DFT results

HSE06@PBE gives GaAlO3 (R-3, No. 148) (R-3 order with 62% unlike pairs) a theoretical band gap of 5.33 eV. In experiments on GaAlO3 (alloy, R-3c), the band gap is 6.45 eV (film, XPS energy-loss onset). HSE06@PBE predicts that 3C-SiC (F-43m) has a theoretical band gap of 2.28 eV. Experimentally, it has a band gap of 2.39 eV (3C). DFT-PBEsol predicts that V2GeO4F2 (Pnma, No. 62) (+2% biaxial strain in the (100) plane) has a theoretical band gap of 0.00 eV. WC gives TaWC2 (P4/mmm, No. 123) a theoretical band gap of 0.00 eV. DFT-r2SCAN predicts that ordered GaP0.2As0.8 (Cm, No. 8) (on the lattice of In5PAs4) has a theoretical band gap of 0.00 eV. Experiment gives unstrained GaP0.2As0.8 (alloy, F-43m) a band gap of 1.65 eV (300 K, direct, electroreflectance). DFT-HSE06 predicts that TiSi2O6 (C222) has a theoretical band gap of 6.15 eV. DFT-PBEsol predicts that SiO2 (silicon(IV) oxide) (Ima2, No. 46) (at 16 GPa) has a theoretical band gap of 5.52 eV. In experiments on SiO2 (phase not stated) at ambient pressure, the band gap is 9.0 eV (indirect). DFT-PBEsol predicts that Al5PAs3Sb (Imm2, No. 44) (+2.4% biaxial strain in the (001) plane) has a theoretical band gap of 1.06 eV.